Computed values

crystal	symmetry	system	method	remark	result	measured
TiYAl2O6	P-3m1	+6.75% shear strain between [1-100] and [0001]	WC	-	electron spin polarization in an energy window around E_F 100 %; largest atomic spin magnetic moment 0.912 μ_B	-
Sr2TiRuO6	I4/m	-	DFT-PBE	-	electron spin polarization in an energy window around E_F -79.70 %; largest atomic spin magnetic moment 1.369 μ_B	-
VAlO3	No. 148	-	DFT-PBE	-	electron spin polarization in an energy window around E_F 99.99 %; largest atomic spin magnetic moment 1.605 μ_B	-
Li4MnCo3O8	No. 166	(0001)-plane biaxial strain: -3%, cell clamped out of plane	DFT-PBEsol	doubtful: the average over energy may be far from the value at the Fermi level itself, and can even change the other way	electron spin polarization in an energy window around E_F -67.25 %	-
Mg2CrB6	P6/mmm	-	DFT-PBEsol	-	electron spin polarization in an energy window around E_F 46.52 %; largest atomic spin magnetic moment 1.190 μ_B	-
MnFeCo3Ni3	No. 115	-	DFT-PBEsol	doubtful	electron spin polarization in an energy window around E_F -12.59 %	-
FePt2Ni	No. 123	+2% (110) biaxial strain	DFT-PBEsol	-	electron spin polarization in an energy window around E_F -52.95 %; largest atomic spin magnetic moment 3.225 μ_B; strain energy E_s 13.37 meV per atom; average in-plane stress (tensile positive) 8.617 GPa	-
CrZr3N4	No. 166	lattice parameters set to CrNb3N4 values	DFT-PBE	-	electron spin polarization in an energy window around E_F -21.96 %	-
cubic SrVO3	No. 221	-0.5% (110) biaxial strain	DFT (LDA)	doubtful	electron spin polarization in an energy window around E_F 7.78 %; largest atomic spin magnetic moment 0.207 μ_B	-
MgNiFe4O8	R3m	-	DFT-PBE	-	electron spin polarization in an energy window around E_F -12.48 %; largest atomic spin magnetic moment 3.853 μ_B	-
LaAgV2O6	No. 123	pressure: 2 GPa	DFT-PBE	doubtful	electron spin polarization in an energy window around E_F 78.56 %	-
NiPd	No. 166	-	DFT-PBEsol	doubtful	electron spin polarization in an energy window around E_F -76.24 %	-
triiron silicide (Fe3Si)	No. 223	-	DFT-PBE	-	electron spin polarization in an energy window around E_F -11.08 %; largest atomic spin magnetic moment 2.184 μ_B	Fe3Si (DO3 ordered, Fm-3m): ordered moment = 1.35 μB (for Fe, polarized neutron diffraction)
Mo4AlS8	F-43m	at 1.5 GPa	DFT-PBEsol	doubtful: the smearing may have much effect on the result	electron spin polarization in an energy window around E_F -3.93 %; largest atomic spin magnetic moment 0.074 μ_B	-
MgCu2TiO4	No. 187	-	MS2	-	electron spin polarization in an energy window around E_F -51.16 %	-
Co2Pd2Mn	No. 160	+1.2% (0001) biaxial strain	DFT-PBEsol	-	electron spin polarization in an energy window around E_F -35.61 %; average in-plane stress (tensile positive) 3.817 GPa	-